Computed values

Ti5P3 (space group #193)
functional: r²SCAN
volume: 14.4 Å³ per atom

Cu2ZnGeSe4 (space group I-4)
functional: HSE
computed least direct gap: 1.16 eV
density: 5.45 g/cm³
measured: band gap = 1.38 eV (powder, diffuse reflectance); Cu2ZnGeSe4 (stannite, I-42m): density = 5.48 g/cm³ (pycnometry)

La3LuO4Br4 (space group #99)
functional: HSE
magnetic moment: 0.00 μB per atom

CoZrF6 (space group #2)
functional: PBEsol+U+V (U and V by linear response)
largest moment of an atom by PBEsol+U+V: 2.65 μB

Nb3Si (space group Cmcm), compare: mixture
functional: BEEF-vdW
formation energy in BEEF-vdW: -0.403 eV per atom
spread of the formation energy over BEEF-vdW's ensemble: 0.113 eV per atom
spread of the energy above the mixture of its competing phases: 17 meV per atom
share of the ensemble in which it lies below the mixture of its competing phases: 0.0 %

La2Pt3Al (space group #166)
functional: GGA-PBE
volume: 20.3 Å³ per atom

LaPd3Ga2 (space group P6/mmm)
functional: r²SCAN
density: 9.04 g/cm³
cohesive energy: 4.49 eV/atom
states at Fermi level: 0.46 per eV per atom

Mn2BeSi3 (space group #109)
functional: r²SCAN
density: 5.35 g/cm³
cohesive energy: 4.32 eV/atom

Bi2MnTe4 (space group #166)
functional: r²SCAN
density: 7.03 g/cm³
energy above competing phases: 18 meV/atom
cohesive energy: 2.75 eV/atom

Ba2CuO2F2 (space group #139)
functional: r²SCAN
density: 6.06 g/cm³
energy above competing phases: 7 meV/atom
cohesive energy: 5.05 eV/atom

Pb2Th5O12 (space group #12)
functional: DD-r²SCANH with spin-orbit coupling
computed band gap: 4.10 eV

Na2MnF5 (space group #83)
functional: r²SCAN+U
magnetic moment: 0.00 μB per atom

NaCaBi (space group #189)
functional: HSE
computed band gap: 0.74 eV

BaPt4Se6 (space group C2/m)
functional: r²SCAN
density: 8.28 g/cm³
energy above competing phases: 14 meV/atom
cohesive energy: 4.39 eV/atom

Li2VO2(PO4) (space group Pna21)
functional: r²SCAN+U
formation energy: -2.51 eV per atom

YMnCu (space group #12)
functional: r²SCAN
largest atomic moment: 3.91 μB
magnetisation: 0.00 T
size of the spin polarisation at Fermi level: 0.0 %
lead of parallel spins over the best other order: -13 meV per magnetic atom

LaRh2Ga2 (space group #129)
functional: r²SCAN+rVV10
formation energy: -0.88 eV per atom

Rb6Te2O9 (space group #15)
functional: r²SCAN
electronic permittivity by r2SCAN: 2.66

chalcopyrite AgAlSe2 (space group #122)
functional: HSEsol
volume: 24.0 Å³ per atom
measured: volume = 23.83 Å³/atom (diffraction)

Zr3TiCu2 (space group #99)
functional: r²SCAN
volume: 18.2 Å³ per atom

BaLuNbO5 (space group #38)
functional: HSE
volume: 14.6 Å³ per atom

Rb2NiP2 (space group #63)
functional: r²SCAN
density: 3.49 g/cm³
energy above competing phases: 260 meV/atom
cohesive energy: 2.89 eV/atom
states at Fermi level: 0.44 per eV per atom

TiSnS3 (space group #62)
functional: GGA-PBEsol
volume: 20.5 Å³ per atom

V2F7 (space group #15)
functional: r²SCAN+U
computed least direct gap: 1.44 eV